Calculated properties

Al6FeMo [C2/m], +2.4% biaxial strain in the (100) plane, other dimensions held / MACE-MPA-0 (machine-learned potential) / strain-induced change in total energy: 15.29 meV per atom / half-trace of the in-plane stress tensor (compression negative): 6.759 GPa
Sb2SeSn2Te4 [Cm] / DFT-PBEsol / E_f: -0.18 eV per atom
O3TiY [Pm-3m] / DFT-PBEsol (remark: without LO-TO splitting) / ω_max(Γ): 713 1/cm; vs observed: O3TiY (Pnma): highest zone-centre phonon = 650 cm⁻¹ (single crystal, 80 K, polarized Raman scattering)
wurtzite ZnSe [P63mc] / HSE06@PBE / calculated smallest direct gap: 2.428 eV; vs observed: band gap = 2.8 eV (wurtzite, 0 K, direct)
ZrWC2 [R-3m] / LDA (VWN) / DOS near EF (about ±0.2 eV): 0.282 states/eV per atom / ⟨vF⟩: 6.029 10⁵ m/s
TaVCr2Co2 [Amm2] / DFT-PBE / a-axis lattice constant: 7.905 Å / lattice parameter b: 4.739 Å / c-axis lattice parameter: 8.058 Å
Mg2S3SeZn2 [Amm2] / PW91 / harmonic mean of the directional hole effective masses: 0.505 mₑ
As2GaIn3N2 [R3m] / DFT-PBE / DOS near EF (about ±0.4 eV): 0.135 states/eV per atom
Ag3In3BiSb [Pmm2] / DFT-PBE (remark: doubtful: it includes the strain energy of another functional's geometry) / E_f: 0.10 eV per atom
CrN2Zr [P-6m2] / DFT-PBEsol / atomic volume: 9.9 Å³ per atom
Lu2MoN2O2 [P-6m2], at 2.5 GPa / DFT-PBE / DOS near EF (about ±0.2 eV): 0.229 states/eV per atom / highest spin moment of any atom: 0.718 Bohr magnetons
Bi3GeSbTe7 [P3m1] / DFT (LDA) / electron effective mass: 0.11 mₑ